* ZnRhIrSi [F4̄3m]: DFT (r2SCAN) lattice constant a 5.917 Å
* RuLiO₃ [C2/m]: DFT-PBEsol lattice constant a 4.931 Å, lattice constant b 8.478 Å, lattice constant c 4.971 Å, β of the conventional cell 104.1 °
* Hf2NbSb [P4/mmm], Ta substituting for Nb, 12.5% Ta: DFT (r2SCAN) lattice constant a 3.633 Å, lattice constant c 6.249 Å, mean distance from the doped site to its 10 nearest neighbours 3.020 Å, change in volume per atom -0.022 %
* SnMgNa₂Se₄ [I4̄], Cd(Na) defect (site 1 of 2), 1 of 8 replaced: DFT-PBEsol lattice constant a 6.645 Å, lattice constant c 10.70 Å, mean distance from the doped site to its 4 nearest neighbours 2.695 Å, change in volume per atom 3.042 %
* ZrS₃ [P2₁/m]: r2SCAN+rVV10 lattice constant a 5.146 Å, lattice constant b 3.638 Å, lattice constant c 9.015 Å, β of the conventional cell 97.37 ° [experiment: a = 5.111, b = 3.618, c = 8.973 Å (powder XRD at room temperature, on the paper's own axes)]
* Rh₆SmGe₄ [P6̄m2], As(Ge) defect (9-fold site), 1 of 12 replaced: DFT-PBEsol lattice constant a 7.138 Å, lattice constant c 3.819 Å, mean distance from the doped site to its 9 nearest neighbours 2.493 Å, change in volume per atom 0.071 %
* GeO₂ [Pnma]: hybrid DFT (HSE06) lattice constant a 5.151 Å, lattice constant b 3.738 Å, lattice constant c 8.010 Å, density 4.506 g/cm³, mean distance to the nearest neighbour 1.767 Å, shortest distance between two atoms 1.736 Å [experiment: GeO2 (phase not stated): density 4.25 g/cm³]
* Pt₃Fe₂ [Fdd2]: DFT (r2SCAN) lattice constant a 9.357 Å, lattice constant b 13.03 Å, lattice constant c 4.748 Å, density 15.99 g/cm³, mean distance to the nearest neighbour 2.568 Å, shortest distance between two atoms 2.561 Å
* RhPd8 [I4/mmm]: DFT (r2SCAN) lattice constant a 8.265 Å, lattice constant c 3.895 Å, density 11.91 g/cm³, mean distance to the nearest neighbour 2.738 Å, shortest distance between two atoms 2.734 Å
* ZnMgSr₂ [R3m]: DFT (r2SCAN) lattice constant a 4.741 Å, lattice constant c 23.82 Å, density 2.847 g/cm³, mean distance to the nearest neighbour 3.113 Å, shortest distance between two atoms 2.737 Å
* MgSrS₂O₈ [R3̄]: hybrid DFT (HSE06) lattice constant a 4.808 Å, lattice constant c 21.58 Å
* Bi₂S₃ [P1̄]: DFT (r2SCAN) lattice constant a 4.052 Å, lattice constant b 8.969 Å, lattice constant c 11.30 Å